DFT results

When AlAs (F-43m) at ambient pressure is measured, the band gap is 2.16 eV. DFT-HSE06 predicts that aluminum arsenide (AlAs) (at 1.5 GPa) has a theoretical band gap of 2.10 eV.

Experiment gives In0.5Al0.5P (zincblende random alloy, F-43m) a smallest direct gap of 2.6 eV (film, low-temperature optical absorption). SCAN gives InAlP2 (P3m1) (-3% biaxial strain in the (0001) plane) a theoretical band gap of 1.44 eV.